DFT results

SevenNet-0 (machine-learned potential) gives K2As2SnS6 in P-3 (remark: doubtful) a V/N of 27 Å3/atom. In experiments on K2As2SnS6 (P-3), the volume is 25.59 Å³/atom (293 K, diffraction). DFT (PBE) predicts that Ti2SiGe in C2/m (-1.2% biaxial strain in the (010) plane) has a V/N of 15 Å3/atom. rev-vdW-DF2 gives In2AgZn in No. 225 a V/N of 22 Å3/atom. r2SCAN meta-GGA gives ScCu2InO4 in No. 12 (-1.5% strain applied along the [001] axis) a V/N of 13 Å3/atom. PBE+D3 gives ordered In0.5Ga0.5Te in No. 187 a V/N of 34 Å3/atom. DFT (PBEsol) gives Zr3ScN in No. 221 (at 1.5 GPa) a V/N of 18 Å3/atom. MACE-MPA-0+D3(BJ) (machine-learned potential) predicts that cubic BaZrO3 in Pm-3m (+1% biaxial strain in the (110) plane) has a V/N of 15 Å3/atom. Experimentally, unstrained BaZrO3 (Pm-3m) has a volume of 14.73 Å³/atom (diffraction). DFT (PBEsol) predicts that L12 TiZn3 in Pm-3m has a V/N of 14 Å3/atom. In the lab, it shows a volume of 15.20 Å³/atom (diffraction).